| Crystal | Symmetry | Case | Theory | Remark | Result | measured |
|---|---|---|---|---|---|---|
| γ′-TiCo₃ | - | -3.6% biaxial strain in the (111) plane | MACE-MPA-0 (machine-learned potential) | - | elastic strain energy 41.08 meV atom⁻¹; mean biaxial stress (tension positive) -17.06 GPa | - |
| NaTl₃Br₄ | Cmmm, No. 65 | +1% uniaxial strain along [010] | DFT-PBEsol | - | atomic volume 33.5 Å³ per atom | - |
| Zr₃AuN | Pm3̄m, No. 221 | - | DFT-HSE06 | without LO-TO splitting | highest phonon wavenumber at q = 0 (without LO–TO splitting) 583 cm⁻¹ | - |
| β-diplatinum silicide | - | - | DFT (LDA) | doubtful: it includes the strain energy of another functional's geometry | heat of formation -0.65 eV/atom | Pt2Si (I4/mmm): formation enthalpy -0.73719 eV/atom |
| Ce2N2S | P-3m1 | - | DFT-HSE06 | - | heat of formation -1.98 eV/atom | - |
| La2RuTe | R-3m | - | DFT-r2SCAN | without LO-TO splitting | highest phonon wavenumber at q = 0 (without LO–TO splitting) 145 cm⁻¹ | - |
| Sr2TaNO3 | Cmcm | -2.4% biaxial strain in the (010) plane | LMBJ | - | theoretical Eg (direct) 2.107 eV | - |
| ZrGa2 | Cmcm | - | DFT-PBEsol | without LO-TO splitting | highest phonon wavenumber at q = 0 (without LO–TO splitting) 252 cm⁻¹ | - |
| Cs2Cd2SPo2 | C2/m | +1% uniaxial strain along [001] | DFT (LDA) | - | atomic volume 37.0 Å³ per atom | - |
| HfPdZn2 | P4/mmm | - | PBEsol+DMFT | - | maximum long-time d-shell magnetic moment in the paramagnetic phase 0.015 μB; largest equal-time local magnetic moment of any d shell 0.753 μB; quasiparticle mass enhancement 1/Z 1.006 | - |
| PbGe₄SiN₈ | R3m, No. 160 | - | GW (G0W0@r²SCAN) | - | theoretical energy band gap 2.05 eV | - |
| LaNiCuGa | R3m | - | HSE03 | - | atomic volume 19.1 Å³ per atom | - |
| AgCa₂GaSe₄ | I4̄2m, No. 121 | - | DFT-r2SCAN | - | heat of formation -1.24 eV/atom | - |
| SrRhCl6 | R-3m | - | SevenNet-l3i5 (machine-learned potential) | doubtful: it relaxed to a cell whose proportions differ from the given one's by over 8% | atomic volume 31.2 Å³ per atom | - |
| TaO | P4/nmm | - | DFT-HSE06 | - | atomic volume 11.4 Å³ per atom | TaO (Fm-3m): volume 10.81 Å³/atom (diffraction) |
| Ca₄Bi₆O₁₃ | Amm2, No. 38 | - | DFT-PBEsol | - | bulk modulus K 65 GPa | - |
| ordered BBr₀.₅I₂.₅ | Pm, No. 6 | - | rVV10 | - | bulk modulus K 10 GPa | - |
| ordered PdSi₀.₇₅Ge₀.₂₅ | Pm, No. 6 | - | SevenNet-0 (machine-learned potential) | doubtful: it relaxed to a cell whose proportions differ from the given one's by over 8% | bulk modulus K 130 GPa | - |
| ZrTa₂W₃ | P4/mmm, No. 123 | on the lattice of ZrTa2Nb3 | DFT-r2SCAN | - | theoretical energy band gap 0.00 eV | - |
| ordered AlSe₀.₅S₀.₅ | P2/m, No. 10 | - | MGGAC | - | mh* (harmonic average over directions) 1.088 m_0 | - |
| silver thioaluminate | P3m1, No. 156 | - | PET-MAD-S 1.6 (machine-learned potential) | - | atomic volume 18.4 Å³ per atom | volume 18.14 Å³/atom (diffraction) |
| Ti₄Pt₃NiGe₄ | R3m, No. 160 | - | PET-OMat-S (machine-learned potential) | - | lowest zone-centre optic mode frequency (negative when imaginary) 53.87 cm⁻¹; average κL at room temperature 12.74 W m⁻¹ K⁻¹; lattice thermal conductivity κ⊥ (normal to c) at room temperature 14.63 W m⁻¹ K⁻¹; phonon thermal conductivity along the c-axis at room temperature 8.975 W m⁻¹ K⁻¹; mean phonon thermal conductivity κph at room temperature, excluding phonon-isotope scattering 13.05 W m⁻¹ K⁻¹ | - |
| β-hafnium molybdate | C2/c, No. 15 | -1% biaxial strain in the (001) plane | r²SCAN+SOC | - | theoretical Eg (direct) 3.382 eV | - |
| ordered Zr₀.₅Hf₀.₅Ru | P4/mmm, No. 123 | - | optB88-vdW | - | atomic volume 17.1 Å³ per atom | - |
| Zr₂TaSiC₄ | P3m1, No. 156 | -1.5% biaxial strain in the (11-20) plane | DFT-HSE06 | - | atomic volume 14.0 Å³ per atom | - |
| Sc3CoIn2 | P4/mmm | -2.4% biaxial strain in the (110) plane | DFT-r2SCAN | doubtful | electronic density of states near the Fermi level (within about 0.2 eV) 0.327 states/eV per atom; elastic strain energy 13.09 meV atom⁻¹ | - |
| K₂NaN₉ | C2/m, No. 12 | - | PET-OMat-S (machine-learned potential) | - | isotropic shear modulus μ (Hill approximation) 6.14 GPa; Young's modulus (Voigt–Reuss–Hill average) 16.63 GPa; ω_max(Γ) of the simulation cell 2181 cm⁻¹; ΔH_mix relative to KN₃ (R3̄m) and NaN₃ (R3̄m) 3.615 meV atom⁻¹; Poisson's ratio νH in the Hill approximation 0.354; polycrystalline P-wave velocity 4.062 km s⁻¹ | - |
| A7 elemental phosphorus | - | - | DFT-PBEsol | - | θD from the mean sound velocity 585.1 K | P (red): Debye temperature 325 K (0 K) |
| SrAl2Te4 | I422 | - | WC | - | theoretical energy band gap 1.51 eV | - |
| Ba2Cu3 | R-3m | - | MACE-MPA-0 (machine-learned potential) | - | atomic volume 29.6 Å³ per atom | - |
| CaLa2Ga3 | P4/mmm | - | DFT-HSE06 | without LO-TO splitting | highest phonon wavenumber at q = 0 (without LO–TO splitting) 187 cm⁻¹ | - |
| Sc₄IrAg₃ | P4/mmm, No. 123 | - | DFT (LDA) | - | theoretical energy band gap 0.00 eV | - |